First-principles data

As measured, TaC (Fm-3m) at ambient pressure has a volume of 11.04 Å³/atom (diffraction). Calculations on TaC (tantalum carbide) (space group P3m1) (P = 8 GPa) with r2SCAN yield a volume per atom of 13.5 Å³ per atom.

Experimentally, unstrained Si3N4 (amorphous) has a band gap of 5.0 eV (stoichiometric). Calculations on beta-Si3N4 (ε_biax = -0.75% in the (0001) plane) with HSE06@PBE yield a computed energy band gap of 5.59 eV.

With HSE06@PBE, we obtain for β-K2SO4-type Ba2SiO4 (P = 4 GPa) a computed Eg (direct) of 6.745 eV.

With PBEsol, we obtain for MoGeSi (space group I4mm) (ε_biax = +1.5% in the (001) plane) a lattice parameter a of 3.294 angstrom, a unit-cell parameter c of 7.962 angstrom, a mass density of 7.561 g/cm3, an average nearest-neighbor distance of 2.615 angstrom, a min. Mo–1NN distance of 2.647 angstrom and a maximum first-shell Mo–neighbour separation r_max of 2.716 angstrom.

Calculations on Zr3Te2S (space group R32) (ε_biax = -0.8% in the (0001) plane) with BLYP yield a volume per atom of 23.4 Å³ per atom.

With r2SCANh, we obtain for La2FeGaO6 (space group R-3) (remark: not the ground state) a maximum spin magnetic moment on a single atom of 4.013 Bohr magnetons.

Calculations on KYMo2O6 (space group P-6m2) (on the lattice of KYMn2O6) with PBE yield a density of electronic states g(E) within roughly 0.2 eV on either side of the Fermi level of 0.430 states/eV per atom, a spin polarisation in the vicinity of the Fermi level of 76.91 % and a maximum spin magnetic moment on a single atom of 0.723 Bohr magnetons.

Calculations on LaCeCu2Sn2 (space group P-3m1) (-1.5% biaxial strain in the (11-20) plane) with PBE yield a magnetic moment of 0.15 μB/atom.